crystal  space group  case  theory  remark  result  experimental value
cubic NbTaMo2  #225  -  PBEsol  -  density of states N(E) averaged over approximately E_F ± 0.2 eV 0.583 states/eV per atom; average Fermi velocity 8.126 10⁵ m/s; isotropic shear modulus μ (Hill approximation) 91.51 GPa; polycrystalline Young's modulus (Hill) 243.8 GPa; C11 409.9 GPa; C12 157.9 GPa  -
hexagonal CdTe  #181  -  revPBE  -  average volume per atom 33.5 Å³ per atom  CdTe (F-43m): volume = 34.01 Å³/atom (diffraction)
rhombohedral Mn2P2S3Se3  #146  -  vdW-DF-cx  -  highest spin magnetic moment among all atomic sites 4.291 μ_B  MnPS1.5Se1.5 (alloy, layered rhombohedral, MnPSe3 type, R-3): ordered moment = 4.37 μB (for Mn, 15 K, neutron magnetic PDF)
CoNiBr4  -  two-dimensional structure, +1.5% equibiaxial in-plane strain  LDA+U  -  highest spin magnetic moment among all atomic sites 2.651 μ_B  -
monoclinic PdNi3Sn2Si2  #6  (001) in-plane biaxial strain of -1%  WC  -  average volume per atom 15.2 Å³ per atom  -
trigonal NbS2  #164  same cell size and shape as PtS2  r2SCAN+rVV10  doubtful: it relaxed to a cell whose proportions differ from the given one's by over 8%  calculated bandgap 0.00 eV  unstrained NbS2 (phase not stated): band gap = 0 eV (a metal, no gap)
orthorhombic Sn2BiTaO6  #25  -  HSE06@PBE  -  calculated minimum direct band gap 2.700 eV  -
rhombohedral Ga2PSb  #160  at 8 gigapascals  PBEsol  -  lowest q = 0 optical phonon frequency ν_opt (minus sign if imaginary) 38.20 cm^-1  -
Ir2Ag2AlAs  P4mm  -  PBEsol  -  density of states N(E) averaged over approximately E_F ± 0.2 eV 0.194 states/eV per atom  -
antiperovskite Fe3RhN  -  (001) in-plane biaxial strain of +1%  LDA  -  magnetic moment per atom 1.64 μB/atom  unstrained Fe3RhN (Pm-3m): net moment = 1.66 μB/atom (from the saturation magnetisation)
tetragonal K2TiMoO6  #123  -  PBEsol  -  average volume per atom 12.0 Å³ per atom  -
trigonal NiPtCu  #156  -  PET-OMat-S (machine-learned potential)  without LO-TO splitting  maximum zone-center phonon frequency (no LO-TO splitting) 260 cm^-1  -
PbZrO2Se  P4/mmm  at 10 GPa  LDA  doubtful  harmonic mean of the directional hole effective masses 0.109 mₑ  -
hexagonal Ge3Si  #187  [0001] axis strained uniaxially by +2%  Tersoff (force field)  without LO-TO splitting  maximum zone-center phonon frequency (no LO-TO splitting) 479 cm^-1  -
monoclinic Mg2Cd6S3Se5  #8  -  r2SCAN  -  formation energy -0.95 eV per atom  -
2H-SiC  P63mc  +1.12% shear strain between [0001] and [1-100]  PBEsol  -  lowest q = 0 optical phonon frequency ν_opt (minus sign if imaginary) 253.4 cm^-1; mean electronic dielectric constant ε_∞ 7.130; direction-averaged n(0) 2.670  unstrained SiC (2H, P63mc): refractive index = 2.6686 (at 500 nm); unstrained SiC (P63mc): electronic permittivity = 6.84 (along c, long-wavelength limit of Cauchy fit to measured indices)
triclinic WMoTeSe3  #1  [001] axis strained uniaxially by +1%  optB88-vdW  -  harmonic mean of the directional hole effective masses 1.029 mₑ  -
vacancy-ordered double perovskite Rb2TiCl6  -  -  LDA  -  average volume per atom 24.4 Å³ per atom  volume = 27.13 Å³/atom (diffraction)
rock salt ScN  #225  [110] axis strained uniaxially by -1.2%  RPBE  -  calculated bandgap 0.00 eV  unstrained ScN (Fm-3m): band gap = 0.9 eV
Mn2SeTe  C222  +1% uniaxial strain along [001]  PBEsol  -  magnetic moment per atom 0.00 μB/atom  -
cubic Mg3CTe  #221  ε_biax = +2.4% in the (001) plane, all other strains zero  GW (G₀W₀@PBE)  -  calculated bandgap 1.10 eV  -
TiSTe  -  sheet, +3% uniaxial strain along a shortest lattice vector  BLYP  -  strain energy E_s 5.961 meV per atom; uniaxial stress (tension positive) 1.562 N/m  -
rhombohedral Ca2Hg3Ge  #166  -  PBE  -  formation energy -0.30 eV per atom  -
trigonal Cd4Hg2STe5  #156  [0001] axis strained uniaxially by +1%  Stillinger-Weber (force field)  -  average volume per atom 32.4 Å³ per atom  -
orthorhombic TaRuIrCo  #47  at 7.5 gigapascals  PBE  -  a-axis lattice constant 3.771 Å; b lattice parameter 3.785 Å; unit-cell parameter c 3.839 Å; ρ_calc 16.15 g/cc; avg. NN distance r_NN 2.672 Å; average distance from the Ir site to its 12 nearest neighbors 2.686 Å  -
monoclinic B2NAs  #12  -  rVV10  -  minimum first-shell distance around N 1.446 Å; distance from N to its farthest first-shell neighbor 1.534 Å  -
cubic Si  #217  -  GFN1-xTB (tight binding)  -  average volume per atom 24.2 Å³ per atom  Si (Fd-3m): volume = 20.02 Å³/atom (298 K, diffraction)
orthorhombic AlB7As8  #25  -  rev-vdW-DF2  -  harmonic mean of the directional hole effective masses 0.374 mₑ  -
PtPd2NiSi4  Pm  -  LDA (VWN)  -  density of states N(E) averaged over approximately E_F ± 0.2 eV 0.305 states/eV per atom  -
MnCuZnAl  P4mm  -  PBE  -  a-axis lattice constant 2.763 Å; unit-cell parameter c 20.82 Å; ρ_calc 6.608 g/cc; avg. NN distance r_NN 2.602 Å; minimum first-shell distance around Mn 2.579 Å; distance from Mn to its farthest first-shell neighbor 2.763 Å  -
hexagonal TiC  #194  -  RPBE  -  average volume per atom 12.4 Å³ per atom  TiC (Fm-3m): volume = 10.13 Å³/atom (diffraction)
zinc blende InSb  -  [111] axis strained uniaxially by -1.6%  PBEsol  -  strain energy E_s 1.725 meV per atom; uniaxial stress (tension positive) -1.034 GPa  -